Within LDA, tetragonal Ba2CuPt3Sn4 [P-4m2] (pressurized to 1.5 GPa) is found to have a density of states within about 0.2 eV of the Fermi energy of 0.511 states/eV per atom.
VW3Se7Te [P3m1] was studied in HSE06+D3(BJ), where its formation energy per atom equals -0.6 eV per atom.
Within r²SCAN, trigonal Ag2Cu3PdSn6 [P3m1] is found to have a reflectance R at λ = 589 nm of 77.07 %, an optical constant n at 589 nm of 1.975, an imaginary refractive index (589 nm) of 5.059, an optical constant n at 193 nm of 0.903 and an imaginary refractive index (193 nm) of 1.893.
Within r2SCAN+D3(BJ), orthorhombic CuO3Sn2 [Pmmn] is found to have a density of states within about 0.4 eV of the Fermi energy of 0.316 states/eV per atom.
Within Stillinger-Weber (force field), trigonal Cd4SSe3 [P3m1] is found to have a G_Hill of 33.50 GPa, a VRH Young's modulus of 83.62 GPa, a stiffness matrix element C11 of 102.0 GPa, a stiffness matrix element C12 of 34.20 GPa, a stiffness matrix element C13 of 29.92 GPa and a stiffness matrix element C33 of 106.3 GPa.
rhombohedral Mg3Pb4S3Se4 [R3m] ([11-20]–[0001] shear strain: +2.25%) was studied in r²SCAN, where its total energy per atom referenced to zero strain equals 1.584 meV per atom and its τ equals 0.931 GPa.
tetragonal HgLuSn2 [P4/nmm] was studied in GGA-PBEsol, where its K_0 equals 70 GPa.
Within r²SCAN, Zr4Ti2NbBi [Amm2] is found to have a formation energy per atom of 0.0 eV per atom.
hexagonal SiSn [P63mc] was studied in PET-OMAD-S (machine-learned potential) (remark: without LO-TO splitting), where its maximum zone-center phonon frequency (no LO-TO splitting) equals 338 cm⁻¹.
Within PET-OMat-S (machine-learned potential), Pd6Si [P4/mmm] is found to have a mean atomic volume of 15 Å^3/atom.
NbV2Si [Ama2] was studied in AM05 (remark: doubtful: it includes the strain energy of another functional's geometry), where its formation energy per atom equals -0.5 eV per atom.
monoclinic Ag2Au9Cu [C2/m] was studied in rev-vdW-DF2 (remark: doubtful), where its density of states within about 0.4 eV of the Fermi energy equals 0.274 states/eV per atom.
tetragonal Ge3PtSr [I4mm] was studied in GGA-PBEsol, where its formation energy per atom equals -0.7 eV per atom.
Within SCAN, trigonal CsF6HgSc [P312] (remark: doubtful: it includes the strain energy of another functional's geometry) is found to have a formation energy per atom of -3.1 eV per atom.
NbPt4Se8Te2 [P3m1] was studied in MS0, where its density of states within about 0.4 eV of the Fermi energy equals 0.293 states/eV per atom.
cubic Cl6NaRb2Sm [Fm-3m] was studied in GGA-PBEsol, where its density of states within about 0.2 eV of the Fermi energy equals 1.114 states/eV per atom, its spin polarization near E_F equals 100 % and its largest on-site spin moment equals 5.042 μ_B.
monoclinic B3InNP3 [Pm] was studied in BEEF-vdW (remark: doubtful: the result may have an error that comes from the set-up or the analysis), where its reflectance R at λ = 589 nm equals 32.70 %, its optical constant n at 589 nm equals 2.637 and its imaginary refractive index (589 nm) equals 1.563.
orthorhombic CrCu5 [Cmmm] was studied in LDA, where its formation energy per atom equals 0.2 eV per atom.
tetragonal Cu2O2Sr [I41/amd] (+2% isotropic strain within the (001) plane) was studied in rigid-ion Morse (force field) (remark: doubtful: it relaxed to a cell whose proportions differ from the given one's by over 8%), where its total energy per atom referenced to zero strain equals 2.993 meV per atom and its mean in-plane stress (negative in compression) equals 1.664 GPa.
orthorhombic F4NiSr [Cmcm] was studied in SOGGA, where its net spin moment equals 0.3 Bohr magnetons per atom.
Within SevenNet-l3i5 (machine-learned potential), TlIBr6 [R-3m] is found to have a mean atomic volume of 39 Å^3/atom.
Within PET-MAD-S 1.6 (machine-learned potential), rock-salt tin antimonide [Fm-3m] is found to have a G_Hill of 32.72 GPa, a VRH Young's modulus of 82.37 GPa, a polycrystalline Poisson's ratio ν (Hill average) of 0.259, a longitudinal wave velocity of the polycrystalline aggregate of 3.803 km/s, a polycrystalline shear wave velocity of 2.169 km/s and a Debye characteristic temperature from elastic data of 234.4 K. Experimentally, SnSb (rhombohedral, incommensurately modulated superlattice, R-3m) has a Debye temperature of 208 K (calorimetric, specific heat).
Within GGA-PBEsol, trigonal Cd2F6Mg [P-31m] is found to have a mean atomic volume of 13 Å^3/atom.
Within SevenNet-0 (machine-learned potential), BaPdAuGa [R3m] (remark: without LO-TO splitting) is found to have a maximum zone-center phonon frequency (no LO-TO splitting) of 148 cm⁻¹.